Simulation summary

crystal, space group, case, method, bulk modulus [GPa], lab value
Cr3O8B2, "P-1, #2", -, PBE, 172, -
La3Re2N6, I4/mmm, -, r2SCAN, 206, -
Zn3Li4O5, "I-4m2, #119", -, PBE, 98, -
Ga2BeO4, "Fd-3m, #227", -, PBE, 186, -
BeFeSi, "I4mm, #107", -, r2SCAN, 217, -
BiAuBa2, "Fm-3m, #225", -, r²SCAN+rVV10, 35, -
TbZn2, Imma, -, PBE, 64, -
AgRbBr2, "Cmcm, #63", -, r²SCAN+rVV10, 23, -
V2Rb4O7, "C2/m, #12", -, r²SCAN+rVV10, 37, -
HfGdN2, "Fd-3m, #227", -, PBE, 203, -
cadmium sulfite, "P2_1/c, #14", -, r2SCAN, 47, -
Rb2TaNbO6, P4mm, -, r2SCAN, 64, -
CdCsP, "P4/nmm, #129", -, r²SCAN+rVV10, 28, -
NiCeB4, "Cmmm, #65", -, r2SCAN, 198, -
rock-salt thorium monoselenide, -, treated as non-magnetic, r2SCAN, 107, ThSe (Fm-3m): bulk modulus 125 GPa
YCoSi, Pnma, -, r2SCAN, 98, -
Fe2YGe2, "I4/mmm, #139", -, PBEsol, 135, -
Ru2Eu, "Fd-3m, #227", -, r2SCAN, 141, -
SmKS2, "R-3m, #166", -, r²SCAN+rVV10, 47, -
NiLaSb2, "P4/nmm, #129", -, r2SCAN, 73, -
CdNdLi2, "Fm-3m, #225", -, r2SCAN, 36, -
BeMoB, "Cmcm, #63", -, r2SCAN, 212, -
L11 CuPt, -, -, r2SCAN, 219, -
Sn3RbAs3, "Cmc2_1, #36", -, r2SCAN, 19, -
Sr3O2Cl2, R-3m, -, r²SCAN+rVV10, 35, -
V2RuOs, Fm-3m, -, r2SCAN, 273, -
alpha-cadmium sulfate, -, -, r²SCAN+rVV10, 80, -
Al2MgGd2Li, "C2/m, #12", -, r2SCAN, 53, -
RhYbAs, "P-62m, #189", -, r2SCAN, 121, -
α-bismuth selenide, -, -, r²SCAN+rVV10, 33, "bulk modulus 53 GPa (rhombohedral tetradymite, 300 K, high-pressure powder XRD)"
NaMgAlF6, Cm, -, r2SCAN, 77, -
LuRb3Br6, "P2_1/c, #14", -, r²SCAN+rVV10, 15, -